Calculated properties

Crystal; Space group; expt.; Functional; Remark; Result
iron trichloride; No. 58; FeCl3 (R-3): ordered moment = 4.3 μB (for Fe, 4.2 K); r2SCAN+rVV10; -; "largest atomic moment 3.88 μB; magnetisation 0.00 T; lead of parallel spins over the best other order -123 meV per magnetic atom"
terbium manganite; No. 62; smallest direct gap = 1.7 eV (single crystal, 295 K, ellipsometry); DFT-r2SCAN; 4f levels left out; calculated band gap 0.91 eV
RbCu2F6; No. 141; -; DFT-r2SCAN; -; "largest atomic moment 0.98 μB; magnetisation 0.00 T; size of the spin polarisation at Fermi level 0.0 %; lead of parallel spins over the best other order -41 meV per magnetic atom"
KBiO2; No. 15; -; DFT-HSE06; -; calculated band gap 2.72 eV